Computed values

CaMg₂Sb₂ (P3̄m1, #164) (pressure: 4 GPa) was studied in DFT-LDA, where its lowest ω_opt(Γ) (< 0 if imaginary) equals 87.73 cm⁻¹.

Within HSEsol, Hf₃Sn (Pm3̄n, #223) is found to have a volume of 21.2 Å3/atom.

Zr₄TiGa (P4/mmm, #123) was studied in r2SCAN+SOC, where its volume equals 20.9 Å3/atom.

Within rVV10, NbBS (R3̄m, #166) (fixed NbBSe cell) is found to have a lowest ω_opt(Γ) (< 0 if imaginary) of 126.5 cm⁻¹.

Within GGA-PBEsol, Sr₂Al₃Ge (R3̄m, #166) is found to have an elastic constant C33 of 91.58 GPa, an elastic constant C44 of 42.40 GPa, an orientationally averaged unscreened plasma frequency of 4.368 eV, a ħω_p,ab of 4.453 eV, a ħω_p,c of 4.194 eV and a direction-averaged resistivity scaling figure of merit (ρ0λ) of 16.67 10⁻¹⁶ Ω m².

ScBiSbInO₆ (R3, #146) was studied in AM05, where its calculated energy band gap equals 3.05 eV.

Within r2SCAN+D3(BJ), WReS₃Se (P3m1, #156) is found to have a density of states within about 0.2 eV of the Fermi energy of 0.468 states/eV per atom.

Within LAK, CrSi (P213) is found to have a calculated energy band gap of 0.00 eV. When CrSi (P213) is measured, the band gap is 0 eV (metallic, no gap).

Within HSE, Cs2PbZn2Se4 (C2/m) is found to have a calculated energy band gap of 2.09 eV.

β-MoNi₄ was studied in r2SCAN+rVV10, where its volume equals 11.2 Å3/atom. Measurements on it find a volume of 11.66 Å³/atom (diffraction).

ordered Mo₀.₂₅W₀.₇₅SSe (P1, #1) was studied in PET-MAD-S 1.6+D3(BJ) (machine-learned potential), where its ΔHf equals -0.85 eV atom⁻¹.

InGa₂As₃ (C2/m, #12) was studied in PET-OMAD-S (machine-learned potential), where its average lattice thermal conductivity at 300 K equals 9.480 W/m-K and its lattice thermal conductivity (κxx + κyy + κzz)/3 at 300 K with one isotope per element equals 9.521 W/m-K.

Within HSE12s, Co₂TaSi₂ (I4/mmm, #139) (remark: without LO-TO splitting) is found to have a highest phonon wavenumber at q = 0 (without LO–TO splitting) of 579 cm⁻¹.

Within MS-PBEl, VFeSb (P63/mmc) (+3% uniaxial strain along [1-100], other dimensions held) (remark: doubtful) is found to have a spin polarization ratio near the Fermi energy of 12.77 % and a maximum spin magnetic moment on a single atom of 1.196 Bohr magnetons.

Within PET-OMat-S (machine-learned potential), BaCu₂Al (P6₃/mmc, #194) (remark: without LO-TO splitting) is found to have a highest phonon wavenumber at q = 0 (without LO–TO splitting) of 296 cm⁻¹.

Within SevenNet-l3i5 (machine-learned potential), KZrSbO5 (C2/c) is found to have a volume of 16.5 Å3/atom.

Within HSE, CsNaZn2Sb2 (P-3m1) is found to have a calculated energy band gap of 1.25 eV.

Within HSE, CsAuF6 (R-3m) (+0.5% biaxial strain in the (0001) plane) is found to have a calculated Eg^dir of 4.759 eV.

Sn₂TiS₂Se₄ (P3m1, #156) was studied in r2SCAN+rVV10, where its volume equals 24.0 Å3/atom.

Sr₄SbTe₂Cl (I4/mmm, #139) (biaxial ε∥ = -1.2%, (100) plane) was studied in TM, where its volume equals 34.6 Å3/atom.

MgVSi (P4/nmm, #129) (pressure: 4 GPa) was studied in HSE, where its calculated energy band gap equals 0.00 eV.

Within MACE-MPA-0 (machine-learned potential), ZnNi₂Ga (Fm3̄m, #225) (remark: without LO-TO splitting) is found to have a highest phonon wavenumber at q = 0 (without LO–TO splitting) of 204 cm⁻¹.

Within r²SCAN, YbCd₂Sb₂ (P3̄m1, #164) (remark: without LO-TO splitting) is found to have a highest phonon wavenumber at q = 0 (without LO–TO splitting) of 136 cm⁻¹.

Sr2K3TlO4 (Cm) was studied in rVV10, where its volume equals 21.7 Å3/atom.